DFT results

Crystal; Symmetry; System; Theory; Remark; Result; measured
BaBiClO2; Cmcm; -; HSEsol; -; calculated E_gap 4.33 eV; band gap 3.71 eV (powder, UV-vis diffuse reflectance)
Br3Cl3Cs2Ge2; P-4m2; at 1 GPa; PET-OMAD-S (machine-learned potential); -; cell volume per atom 29.5 Å^3/atom; -
CsCl-type CoFe; -; -; PBE; -; cell volume per atom 11.5 Å^3/atom; volume 11.66 Å³/atom (diffraction)
Cs2I6Sn double perovskite; -; +2% uniaxial strain along [001]; PBEsol; without LO-TO splitting; highest phonon wavenumber at q = 0 (without LO–TO splitting) 158 cm^-1; -
YNb; Cm; -; PBE; -; "shortest bond length from Nb to its first coordination sphere 2.594 Å; first-shell Nb bond distance (max.) 3.365 Å"; -
ordered InP0.8As0.2; R3m; -1.5% biaxial strain in the (0001) plane; MACE-MPA-0 (machine-learned potential); -; cell volume per atom 26.7 Å^3/atom; -
LaO3Sc; P3m1; -; PBEsol; -; harmonic mean of the directional hole effective masses 1.983 m_0; -
AgFe3; Pm-3m; -; PBE; -; E_form 0.34 eV per atom; -
YSc4GaN6; P4mm; +2% uniaxial strain along [001]; PBEsol; -; "strain energy Es 2.785 meV per atom; uniaxial stress σ (positive in tension) 3.901 GPa"; -
CaCoOS; Pmmm; -; MACE-MPA-0 (machine-learned potential); doubtful: it relaxed to a cell whose proportions differ from the given one's by over 8%; lowest ω_opt(Γ) (< 0 if imaginary) -152.4 cm^-1; -
Au3PdSn4; P2/m; -1% uniaxial strain along [100]; PBE; -; cell volume per atom 22.9 Å^3/atom; -
Au3Pd; Pmmn; on the lattice of Au3In; r2SCAN; -; calculated E_gap 0.00 eV; -
CNbTa; P-3m1; -; PBE; -; E_form -0.60 eV per atom; -
Al2Fe3O8V; C2/m; -; PBE+U; -; cell volume per atom 10.6 Å^3/atom; -
S2W; P63/mmc; +1.5% uniaxial strain along [1-100]; PET-OMat-S+D3(BJ) (machine-learned potential); -; cell volume per atom 17.8 Å^3/atom; unstrained S2W (P63/mmc): volume 17.68 Å³/atom (diffraction)
B3GaN2P2; P3m1; -; rev-vdW-DF2; -; E_form 0.12 eV per atom; -